α-Pd3Nb, (110) in-plane biaxial strain of -1.5%, no out-of-plane cell relaxation by DFT-HSE06 => mean density of states in a window of roughly ±0.2 eV centred on E_F 0.322 states/eV per atom, average electron speed at the Fermi level 6.102 10⁵ m/s, ΔE vs. the undeformed cell 11.42 meV/atom, mean biaxial stress (tension positive) -8.420 GPa
Ta2ZrC3 in No. 71 by TM => volume 12 Å^3/atom
RuTiHf2N4 in No. 10 by HSE03 => mean density of states in a window of roughly ±0.2 eV centred on E_F 0.458 states/eV per atom
TaIrCo4 in F-43m by DFT (LDA) => mean density of states in a window of roughly ±0.2 eV centred on E_F 1.766 states/eV per atom, DOS spin polarization near E_F -54.14 %, maximum local spin moment 1.189 μB
3R-silver gallium oxide, ε_[1-100] = -3%, uniaxial by DFT-PBEsol => volume 12 Å^3/atom; vs expt.: unstrained AgGaO2 (Pna21): volume = 13.59 Å³/atom (293 K, diffraction)
HfTiCN in P-6m2 by DFT-r2SCAN => formation energy from the elements -1.3 eV per atom
cubic antiperovskite Li3OI by DFT-r2SCAN => volume 14 Å^3/atom
AlFeLa2O6 in No. 87 by DFT-r2SCAN (remark: not the ground state; without LO-TO splitting) => highest Γ-point phonon frequency 738 cm-1